Calculated properties

crystal, space group, theory, volume [Å³ per atom], experimental value
Sc3Ti2Ge3, Cmcm, r2SCAN meta-GGA, 19.2, -
CeHfSi2O8, I-4m2, r2SCAN meta-GGA, 11.7, -
Ba₄TiN₄, No. 2, r²SCANh, 21.1, -
ZnGaPS, No. 31, r2SCAN meta-GGA, 20.0, -
Zr3TeO8, P1, r2SCAN meta-GGA, 12.3, -
scandium orthovanadate (ScVO₄), No. 2, r²SCAN+rVV10, 10.7, "ScVO4 (I41/amd): volume = 11.79 Å³/atom (296 K, diffraction)"
Pt3Au2Hg2Cd4, Cmmm, r2SCAN meta-GGA, 18.4, -
ferrous tantalate (FeTa₂O₆), No. 136, r²SCAN+U, 11.6, volume = 11.58 Å³/atom (diffraction)
Sr₄SnTeSe, No. 24, r²SCAN+rVV10, 34.3, -
NaSr₂Co₈Al₈, No. 123, r2SCAN meta-GGA, 16.6, -
BeSiAs2, Pmc21, HSE06 hybrid DFT, 18.9, -
CuPt3O4, Pm-3n, r2SCAN meta-GGA, 11.5, -